Computed values

At the r²SCAN+SOC level, AlRhCa in P-62m shows a V/N of 19.0 Å^3/atom.
At the DFT-r2SCAN level, PbCdSn2Te4 in Pmmm shows a crystallographic density D_x of 6.965 g/cm³, a mean distance to the closest neighbouring atom of 3.117 Å, a unit-cell parameter a of 4.465 Å, a unit cell dimension b of 6.375 Å, a c-axis lattice parameter of 8.940 Å and an average bond length from Te to its 6 closest atoms of 3.170 Å.
At the DFT-HSE06 level, TiCu2Si in P4/mmm (remark: doubtful: it relaxed to a cell whose proportions differ from the given one's by over 8%; without LO-TO splitting) shows a highest phonon wavenumber at q = 0 (without LO–TO splitting) of 410 cm^-1.
At the PET-MAD-S 1.6 (machine-learned potential) level, silica in C222₁ shows a V/N of 14.8 Å^3/atom. In the lab, it shows a volume of 15.08 Å³/atom (diffraction).
At the DFT-r2SCAN level, InTi₂B₆ in R-3m shows a DOS near E_F (about ±0.2 eV) of 0.197 states/eV per atom.
According to r²SCAN+SOC, Cu₅Sr in F-43m has an enthalpy of formation of 0.09 eV/atom.
At the DFT-PBEsol level, Al₂Ga₂ScN₅ in R3m ((0001)-plane biaxial strain: +1%, cell clamped out of plane) shows a theoretical E_gap of 2.44 eV.
At the DFT-HSE06 level, ScAuS2 in P3m1 shows a theoretical lowest direct bandgap of 2.301 eV and an energy relative to the R-3m phase of 164.6 meV atom⁻¹.
At the DFT-PBEsol level, CsLiMnTe2 in I-4m2 (-1.6% biaxial strain in the (001) plane) (remark: not the ground state) shows a V/N of 30.4 Å^3/atom.
At the PET-MAD-S 1.6 (machine-learned potential) level, GaNaAs in C2/m shows a V/N of 23.1 Å^3/atom.
At the SCAN level, Ga₂In₂As₃Sb in P3m1 (remark: doubtful: it includes the strain energy of another functional's geometry) shows an enthalpy of formation of -0.23 eV/atom.
According to DFT-r2SCAN, In₃AlSi₂S₂ in C2 has a hole effective mass (harmonic mean over directions) of 0.321 m_0, a highest Γ-point phonon frequency of the simulation cell of 437.9 cm^-1 and an E_mix (ref. Al₂SiS and In₂SiS, both I-42d) of -8.715 meV atom⁻¹.
According to DFT (LDA), HfTiCSb in P63mc has a V/N of 15.4 Å^3/atom.
At the DFT-PBEsol level, SrAlGaS2Se2 in Ama2 shows a CBM effective mass of 0.50 m_0.
At the DFT-HSE06 level, CsK2Ac3Te6 in C2/m shows a hole effective mass (harmonic mean over directions) of 0.482 m_0 and an E_mix (ref. CsAcTe₂ and KAcTe₂, both R-3m) of 10.27 meV atom⁻¹.
At the DFT (LDA) level, SnY₂Te₄ in C2/m shows a bulk elastic modulus of 36 GPa.
At the PET-OMat-S (machine-learned potential) level, NiMoGe in Imma shows a lowest Γ-point phonon frequency excluding acoustic modes (imaginary reported as negative) of 29.12 cm^-1.
According to DFT-r2SCAN, MgCd4Se5 in I-4 has a CBM effective mass of 0.13 m_0.
At the DFT-PBEsol level, AlPt₆Ta in P4/mmm shows a lowest Γ-point phonon frequency excluding acoustic modes (imaginary reported as negative) of 87.84 cm^-1.
According to PET-OMAD-S (machine-learned potential), Ga4AlAsSb4 in R3m has an elastic tensor component C44 of 24.32 GPa, a ν_VRH of 0.272, a Vickers hardness H_V from an empirical formula of 4.151 GPa, a polycrystalline longitudinal sound velocity of 4.089 km s⁻¹, an aggregate shear-wave velocity V_S of 2.289 km s⁻¹ and a θ_D^el of 251.4 K.
According to DFT (LDA), TlNi₂Fe₂ in R-3m has a net magnetic moment μ of 1.32 μB per atom.
At the r²SCAN+D4 level, CdBaO₂ in Pnma shows a V/N of 16.8 Å^3/atom. When it is measured, the volume is 16.86 Å³/atom (diffraction).
At the EV93 level, ZnCa₂O₃ in Immm (remark: doubtful) shows a hole effective mass (harmonic mean over directions) of 1.230 m_0.
At the DFT-PBEsol level, PtNb₂Ta₂ in Cm (ε_[010] = +2.4%, uniaxial) shows a DOS near E_F (about ±0.2 eV) of 0.793 states/eV per atom, an E(ε) − E(0) of 5.245 meV atom⁻¹ and a uniaxial stress (tension positive) of 3.898 GPa.
According to DFT-r2SCAN, Nb6RuAu in Pm-3 has a V/N of 17.4 Å^3/atom.
According to DFT-r2SCAN, Ti₂TaN₃ in P6₃mc has a DOS near E_F (about ±0.4 eV) of 0.462 states/eV per atom.
According to DFT-HSE06, FeB-type titanium monosilicide in Pnma (+1% (001) biaxial strain) has a DOS near E_F (about ±0.2 eV) of 0.187 states/eV per atom, an E(ε) − E(0) of 3.100 meV atom⁻¹ and an average in-plane stress (tensile positive) of 3.219 GPa.
According to DFT-r2SCAN, ScAsS3Se in P1 (remark: doubtful) has a ⟨ε_∞⟩ of 6.707 and an orientationally averaged refractive index in the long-wavelength limit of 2.590.
According to DFT-PBEsol, W₃SiGe₅ in C2 has an aggregate shear-wave velocity V_S of 3.084 km s⁻¹ and a θ_D^el of 416.9 K.
According to r²SCAN+rVV10, ZrCdAg₂Se₂Te₂ in Fmm2 has a V/N of 30.3 Å^3/atom.
According to r²SCAN+rVV10, GaTi₂B₆ in R-3m has a DOS near E_F (about ±0.2 eV) of 0.188 states/eV per atom.
At the MGGAC level, AlBP₂ in Pmn2₁ (+2.25% [100] uniaxial strain, lateral dimensions fixed) shows a theoretical lowest direct bandgap of 1.323 eV.